{"formula": "FePtPdNi", "sg": "Pmmm", "case": "at p = 8 GPa", "xc": "PET-OMat-S (machine-learned potential)", "mean atomic volume [Å^3/atom]": 12.8}
{"formula": "TiNi2Zn", "sg": "Fm-3m", "xc": "LAK", "mean atomic volume [Å^3/atom]": 12.9}
{"formula": "rhombohedral GeSe", "xc": "PBEsol", "mean atomic volume [Å^3/atom]": 21.8, "measured": "GeSe (Pnma): volume 22.91 Å³/atom (diffraction)"}
{"formula": "TiVO4", "sg": "I-4m2", "case": "+0.75% biaxial strain in the (001) plane", "xc": "MACE-MPA-0 (machine-learned potential)", "mean atomic volume [Å^3/atom]": 11.7}